DFT results

| crystal | space group | theory | formation energy [eV per atom] | experiment |
|---|---|---|---|---|
| InAlZnO4 | R3m | SevenNet-l3i5 (machine-learned potential) | -2.04 | - |
| K2TaCl6 | Fm-3m | LDA | -1.80 | formation enthalpy = -1684 kJ/mol, or -1.939 eV/atom (powder, 298.15 K, National Bureau of Standards evaluation of thermochemical measurements) |